PET-OMAD-S (machine-learned potential) gives HfNbTi2Si4 (space group Pmmm) a mean atomic volume of 15.3 Å^3/atom. Experiment gives Ni (Fm-3m) an ordered moment of 0.62 μB (for Ni, neutron scattering). DFT-PBEsol predicts that hcp Ni (space group P63/mmc) (spins alternating (0001) planes) has a max. atomic spin moment m_s of 0.190 Bohr magnetons and a total energy relative to the FM-initialised calculation of 51.82 meV per Ni atom. PET-MAD-S 1.6 (machine-learned potential) gives Ga3AlO6 (space group Cm) a mean atomic volume of 10.2 Å^3/atom. mBJ predicts that Pb2TiSiO6 (space group Fm-3m) (remark: doubtful) has an electron effective mass of 2.23 m_0. DFT-PBEsol gives a sheet of Sc2SeTe2 (+1% in-plane uniaxial strain perpendicular to the shortest lattice vector) a CBM depth below vacuum of 4.70 eV. MACE-MPA-0 (machine-learned potential) gives AgCuHg (space group Imma) a bulk elastic modulus of 69 GPa. DFT-PBE predicts that LaAgSTe (space group P2_1/c) has a hole effective mass (harmonic mean over directions) of 0.334 m_0. DFT-PBEsol gives SnGe3Si2N8 (space group Pm) (sheared by +2.25% between the [001] and [010] axes) a strain energy per atom of 1.294 meV/atom and a σ_shear of 1.491 GPa. GFN1-xTB (tight binding) gives Ga2AlAs3 (space group P3m1) a Voigt–Reuss–Hill shear modulus of 28.22 GPa, an E_Hill of 72.74 GPa, a Poisson's ratio (Hill) of 0.289, a theoretical Vickers hardness (H_v, empirical model) of 4.261 GPa, an isotropic aggregate V_P of 4.514 km/s and a transverse acoustic velocity v_T in polycrystalline form of 2.460 km/s. When LiF (Fm-3m) is measured, the melting point is 1140 K. DFT (r2SCAN) predicts that rock-salt LiF has a melting temperature T_m of 1201 K. In experiments on CuGaSe2 (I-42d), the band gap is 1.67 eV (chalcopyrite, direct). PW91 predicts that chalcopyrite CuGaSe2 has a theoretical smallest valence-to-conduction band gap at the same k-point of 0.145 eV. r2SCAN+D3(BJ) gives CuSn3O4 (space group P4mm) (-1.6% isotropic strain within the (001) plane) an a-axis length of 3.742 angstrom, a lattice constant c of 9.163 angstrom, a ρ of 6.260 g/cm3, a ⟨d_NN⟩ of 2.097 angstrom, a shortest Sn nearest-neighbour distance of 2.197 angstrom and a maximum first-shell Sn–neighbour separation r_max of 2.214 angstrom. DFT (LDA) predicts that a sheet of CdO (-2.4% equibiaxial in-plane strain) (remark: doubtful) has a strain energy per atom of 16.83 meV/atom and a mean normal membrane stress (tension positive) of -2.186 N/m. DFT-PBE gives InGa2Sb3 (space group P3m1) a mean atomic volume of 32.2 Å^3/atom. LDA (VWN) gives AlN (space group Fm-3m) (remark: doubtful: it includes the strain energy of another functional's geometry) an energy relative to wurtzite of 97.06 meV/atom. PET-OMat-S (machine-learned potential) predicts that Sc4YN5 (space group I4/mmm) (ε_[001] = -1%, uniaxial) has a strain energy per atom of 1.315 meV/atom and a uniaxial normal stress (compression negative) of -3.456 GPa. AM05 gives Li3AuB4C4 (space group P2/m) (lattice fixed to that of Li3AgB4C4) a N(E) within ~0.4 eV of E_F of 0.055 states/eV per atom. PET-OMat-S (machine-learned potential) gives In2GaN3 (space group I4/mmm) a formation energy from the elements of 0.22 eV atom⁻¹. DFT (LDA) predicts that Ti3LaB (space group Pm-3m) (lattice fixed to that of Sc3LaB) has a ⟨d_NN⟩ of 2.568 angstrom and a Ti-site bond length averaged over the 2 nearest neighbours of 2.372 angstrom. DFT-PBE predicts that Lu2Mn17C3 (space group R-3m) has a mean atomic volume of 11.8 Å^3/atom. GFN1-xTB (tight binding) predicts that SnGeSi4 (space group P-1) (ε_[010] = -1%, uniaxial) has a mean atomic volume of 23.6 Å^3/atom. PET-OMAD-S (machine-learned potential) predicts that PbBi (space group C2/m) (remark: doubtful: it relaxed to a cell whose proportions differ from the given one's by over 8%) has a mean atomic volume of 32.9 Å^3/atom. When Ge2SSe (alloy, Pnma) is measured, the band gap is 1.28 eV (optical absorption). HSE06@PBE predicts that Ge2SSe (space group P2_1/c) has a theoretical energy band gap of 1.55 eV. DFT (r2SCAN) predicts that Be4Se3S5 (space group P1) (remark: doubtful) has an electron effective mass of 0.38 m_0. When MoP (P-6m2) is measured, the volume is 14.35 Å³/atom (diffraction). DFT-PBE gives MoP (space group P6_3/mmc) a mean atomic volume of 14.6 Å^3/atom. DFT-PBEsol predicts that Al2PCl (space group R-3m) (on the lattice of In2PCl) has a ⟨d_NN⟩ of 2.781 angstrom and an Al-site bond length averaged over the 6 nearest neighbours of 2.909 angstrom. Experimentally, Si3N4 (P63/m) has a volume of 10.39 Å³/atom (150 K, diffraction). DFT (LDA) gives willemite-II Si3N4 (space group I-43d) a mean atomic volume of 9.4 Å^3/atom. PBEsol0 predicts that InTaO4 (space group Cmmm) (on the lattice of InVO4) has a theoretical smallest valence-to-conduction band gap at the same k-point of 5.014 eV. HSE06@PBE gives GaAlAs2 (space group P-4m2) a theoretical energy band gap of 1.90 eV. LAK predicts that WMoS2Se2 (space group P3m1) (remark: doubtful: it includes the strain energy of another functional's geometry) has a formation energy from the elements of -0.70 eV atom⁻¹. DFT-PBE gives dhcp Pd (space group P6_3/mmc) a min. optical phonon freq. at Γ (imag. as negative) of 51.44 1/cm. DFT-PBEsol predicts that Cs2TeI6 (space group Fm-3m) (sheared by +1.2% between the [110] and [001] axes) has a min. optical phonon freq. at Γ (imag. as negative) of 10.85 1/cm, an ε_∞ (isotropic average) of 5.941 and a zero-frequency electronic refractive index (directional average) of 2.437.